Computed values

DFT (PBE) predicts that Sr4Fe3Au6In13 [P-6m2] has an average volume per atom of 24.1 Å³ per atom.

r2SCAN+rVV10 predicts that rhombohedral AlIn₃O₆ [#146] (-0.8% isotropic strain within the (0001) plane) has a calculated VBM–CBM gap of 2.25 eV.

DFT (PBEsol) predicts that orthorhombic SnSi₇ [#38] (remark: doubtful: differences from other cells or methods may come from unequal k-meshes, smearings or other settings) has a lowest optical phonon frequency at Γ (imaginary shown as negative) of 54.35 1/cm.

HSE06+D3(BJ) predicts that trigonal MgZn₂N₂ [#164] has a calculated VBM–CBM gap of 1.29 eV.

rigid-ion Morse (force field) predicts that tetragonal MgZnO₂ [#123] (uniaxial [100] strain of -1%) has a strain energy per atom of 0.805 meV per atom and a σ (uniaxial, tension positive) of -2.798 GPa.

DFT-LDA predicts that orthorhombic WMoN₂ [#25] (uniaxial [100] strain of +2%) has an average Fermi velocity of 5.122 10⁵ m/s.

PET-MAD-S 1.6 (machine-learned potential) predicts that trigonal Cd₃HgZn₂Se₆ [#156] has an average volume per atom of 26.9 Å³ per atom.

DFT (PBE) gives rhombohedral Sn₃Ge₃N₈ [#146] a calculated E_g^dir of 0.488 eV.

WC gives GaScN2 [P-4m2] an average volume per atom of 13.0 Å³ per atom.

DFT (PBEsol) gives ScAlN2 [P4/mmm] an average volume per atom of 9.9 Å³ per atom.

DFT-LDA gives a sheet of InSe (-1.5% biaxial strain in its plane) an effective mass of electrons of 0.17 m₀.

DFT (PBE) predicts that monoclinic SnGeO₄ [#14] has an average volume per atom of 11.1 Å³ per atom.

GW (G₀W₀@PBE) gives HfZrO4 [Pmmn] a calculated VBM–CBM gap of 5.84 eV.

PET-MAD-S 1.6 (machine-learned potential) predicts that NaCuHfN2 [P-4m2] has a lowest optical phonon frequency at Γ (imaginary shown as negative) of 76.72 1/cm.

DFT-LDA predicts that TaSn2S6 [P-3m1] (remark: doubtful: it includes the strain energy of another functional's geometry) has a heat of formation of -0.70 eV/atom.

DFT-LDA gives trigonal TaV₅CN₅ [#156] a DOS within ~0.4 eV of E_F of 0.731 states/eV per atom.

DFT (PBE) gives berlinite (AlPO₄) an average volume per atom of 13.7 Å³ per atom. When it is measured, the volume is 12.88 Å³/atom (298 K, diffraction).

DFT-LDA gives zincblende ZnS [#216] (remark: without LO-TO splitting) an ω_max(Γ) of 295 1/cm. Measurements on it find a highest zone-centre phonon of 277 cm⁻¹ (Raman scattering at room temperature).

HSEsol predicts that trigonal Ge₂TaSbTe₅ [#156] has a calculated VBM–CBM gap of 0.00 eV.

PET-MAD-S 1.6 (machine-learned potential) predicts that CsCl-type RuAl (uniaxial [001] strain of +1.6%) has a strain energy per atom of 2.308 meV per atom and a σ (uniaxial, tension positive) of 3.410 GPa.

HSEsol gives In3Au2AlSb6 [C222] (on the lattice of In3Ga2AlSb6) a calculated VBM–CBM gap of 0.00 eV.

DFT (PBEsol) predicts that cubic In₄CN₃ [#221] (at the lattice parameters of Zr₄CN₃) has a bulk elastic modulus of 223 GPa.

PBE+D3(BJ) predicts that orthorhombic Si₇C₆Ge [#44] (remark: doubtful: it includes the strain energy of another functional's geometry) has a heat of formation of -0.10 eV/atom.

DFT (PBEsol) gives monoclinic Sc₃Y₂N₅ [#12] a heat of formation of -1.96 eV/atom.